According to vdW-DF-C09, a neutral Li vacancy (VLi) in HT-LiCoO2 (calculated in a cell of 28 atoms) has a total magnetic moment per cell of 0.985 μB and a maximum site-projected spin moment of 0.124 μB.
At the LDA level, a neutral In self-interstitial (In_i) in In4PAs3 (Pmm2) (calculated in a cell of 32 atoms) shows a calculated E_LUMO − E_HOMO of 0.000 eV.
At the PBEsol level, an O substitutional on N (ON) (next to 2 Nb and 4 Ta) in TaNb3CN3 (Pmm2) (x_O = 8.33%) shows an a-axis length of 2.861 Å, a lattice parameter b of 2.956 Å, a lattice constant c of 10.21 Å, an average bond length at the dopant site (6 nearest neighbors) of 2.256 Å and a relative change in mean atomic volume of 0.117 %.
At the PBEsol level, the (111) surface of fluorite-type CoSi2 (Fm-3m) (15.3 Å film) shows a specific surface energy of 1.7 J/m2.
According to PBE, vanadium at a substitutional site in hcp In (substitution level 1/36) has an energy of substitution of 1.5 eV.
At the PBE level, the (001) surface of B20 RhGe (P2_13) (4.8 Å slab) shows a vacuum work function of 4.5 eV.
At the PBEsol level, TiTaNbC3 (I4mm) (remark: without LO-TO splitting) shows a maximum zone-center phonon frequency (no LO-TO splitting) of 697 cm-1.
At the r²SCAN level, the (110) surface of W3Mo4 (C2/m) (8.6 Å film) (remark: doubtful: it includes the strain energy of another functional's geometry) shows a specific surface energy of 3.4 J/m2.
According to PBE+D3(BJ), a Tl substitutional on Hg (TlHg) (site 4 of 4) in CdHg4Se4Te (Imm2) (substitution level 1/12) (remark: doubtful: it includes the strain energy of another functional's geometry) has an energy of substitution of 0.3 eV.
At the PBEsol level, Li2CN2 (I4/mmm) shows a cell volume per atom of 12 Å³ per atom. Experiment gives it a volume of 11.78 Å³/atom (diffraction).
At the MACE-MPA-0 (machine-learned potential) level, the (010) surface of HfTiS4 (Pc) (12.4 Å slab) shows a specific surface energy of 0.9 J/m2.
According to PBE, ZrTi2N3 (Immm) has a DOS at the Fermi level of 0.429 states/eV per atom, a VRH shear modulus G of 161.1 GPa and a Hill-averaged Young's modulus of 400.0 GPa.
According to LDA, a (101) film of PdZn (about 9 Å thick, with Au for the outermost Zn) has a vacuum work function of 5.6 eV.
At the MACE-MPA-0 (machine-learned potential) level, SnGe3 (I-42d) shows a cell volume per atom of 22 Å³ per atom.
At the PBEsol level, the (11-20) surface of LaAuGe (P6_3mc) (4.5 Å slab) shows a specific surface energy of 1.3 J/m2.
According to LDA, a neutral Mn vacancy in SrMn2P2 (P-3m1) (30-atom cell) has a density of electronic states g(E) within roughly 0.4 eV on either side of the Fermi level of 0.889 states/eV per atom, a spin polarization P close to the Fermi level of -13.14 %, a total magnetic moment per cell of 16.01 μB and a maximum site-projected spin moment of 1.600 μB.